We ran r²SCAN on Sc2NH (P3m1) and found that its heat of formation is -1.32 eV/atom.

When KAlSi2O6 (P21) is calculated with r²SCAN, the heat of formation is -3.00 eV/atom. In the lab, KAlSi2O6 (leucite, I41/a) shows a formation enthalpy of -2942 kJ/mol, or -3.0494 eV/atom (298 K).

When LuAlCO (R-3m) is calculated with r²SCAN, the heat of formation is -1.88 eV/atom.

We ran r²SCAN+rVV10 on Ba2ZnF6 (I4/mmm) and found that its heat of formation is -3.72 eV/atom.

We ran r²SCAN+rVV10 on CaCu2P2 (I4/mmm) and found that its heat of formation is -0.66 eV/atom.

When Ta5Se2 (I4/mmm) is calculated with vdW-DF3-opt2, the heat of formation is -0.40 eV/atom.

We ran r²SCAN on SrNb3Sn5 (P6/mmm) and found that its heat of formation is -0.23 eV/atom.

When YTi3B2 (P6/mmm) is calculated with GGA-PBEsol, the heat of formation is -0.31 eV/atom.

We ran r²SCAN+rVV10 on gallium sesquisulfide (Cmc21) and found that its heat of formation is -0.81 eV/atom. In the lab, Ga2S3 (Cc) shows a formation enthalpy of -516 kJ/mol (298 K, thermochemical tables).

We ran r²SCAN on Mg2BeP2 (P3m1) and found that its heat of formation is -0.60 eV/atom.

When ZrTa2Tc2Ru (Cmmm) is calculated with r²SCAN, the heat of formation is -0.58 eV/atom.

We ran r²SCAN+rVV10 on RbPt2S3 (R-3m) and found that its heat of formation is -0.79 eV/atom.